{"formula": "calcium palladium arsenide (Ca3PdAs4)", "sg": "#71", "xc": "DFT-HSE06", "cell volume per atom [Å^3/atom]": 24.4}
{"formula": "Ca2PtB", "sg": "R3m", "xc": "DFT-r2SCAN", "calculated Eg [eV]": 0.00}
{"formula": "Li4CuNCl2", "sg": "#71", "xc": "DFT-r2SCAN", "hole effective mass (harmonic mean over directions) [mₑ]": 1.068, "largest normal-mode wavenumber at the simulation cell's Brillouin-zone center [1/cm]": 799.8}
{"formula": "V-Ni compound VNi", "sg": "#11", "case": "+0.8% uniaxial strain along [010]", "xc": "DFT-r2SCAN", "lattice parameter along the a axis [Å]": 2.477, "lattice parameter b [Å]": 4.181, "c [Å]": 4.521, "mass per unit volume [g/cc]": 7.790, "mean NN distance [Å]": 2.451, "minimum distance from V to its nearest neighbors [Å]": 2.451}
{"formula": "Sc4InAl", "sg": "P-6m2", "xc": "DFT-r2SCAN", "cell volume per atom [Å^3/atom]": 22.2}
{"formula": "Pd-Al-In compound Pd4Al3In5", "sg": "#215", "xc": "DFT-HSE06", "near-Fermi-level density of states (DOS, window half-width ≈ 0.4 eV) [states/eV per atom]": 0.341}
{"formula": "Zr3C2", "sg": "R-3c", "xc": "DFT-PBEsol", "lowest Γ-point phonon frequency excluding acoustic modes (imaginary reported as negative) [1/cm]": 140.5, "phonon-limited basal-plane resistivity at 300 K [μΩ cm]": 43.29, "ρph(300 K) along c [μΩ cm]": 63.33, "e-ph coupling constant": 0.380, "average distance an electron travels between collisions at 300 K [nm]": 4.205}
{"formula": "europium platinum silver germanide (EuPtAgGe2)", "sg": "#119", "xc": "DFT-r2SCAN", "remark": "not the ground state", "lowest Γ-point phonon frequency excluding acoustic modes (imaginary reported as negative) [1/cm]": 37.78}
{"formula": "CdSiP2 chalcopyrite", "xc": "DFT-r2SCAN", "lowest Γ-point phonon frequency excluding acoustic modes (imaginary reported as negative) [1/cm]": 69.69, "Tr(κL)/3 at 300 K [W/mK]": 13.37, "lattice thermal conductivity perpendicular to the c axis at 300 K [W/mK]": 13.69, "κph ∥ c at 300 K [W/mK]": 12.74, "κl,avg (300 K, no isotope scattering) [W/mK]": 13.79, "experimental value": "thermal conductivity 13.6 W/(m K) (chalcopyrite, single crystal), thermal conductivity 13.6 W/(m K) (295 K)"}
{"formula": "PbP2O6", "sg": "C2/m", "xc": "MACE-MPA-0 (machine-learned potential)", "cell volume per atom [Å^3/atom]": 15.7, "experimental value": "PbP2O6 (P21/c): volume 13.91 Å³/atom (diffraction)"}
{"formula": "manganese sulfide (MnS2)", "sg": "#166", "xc": "rVV10", "remark": "without LO-TO splitting", "highest Γ-point phonon frequency [1/cm]": 341, "experimental value": "MnS2 (pyrite, Pa-3): highest zone-centre phonon 480 cm⁻¹ (powder, Raman scattering in diamond anvil cell)"}
{"formula": "copper tin sulfide (CuSnS3)", "sg": "#148", "xc": "HSE06+D3(BJ)", "cell volume per atom [Å^3/atom]": 19.8}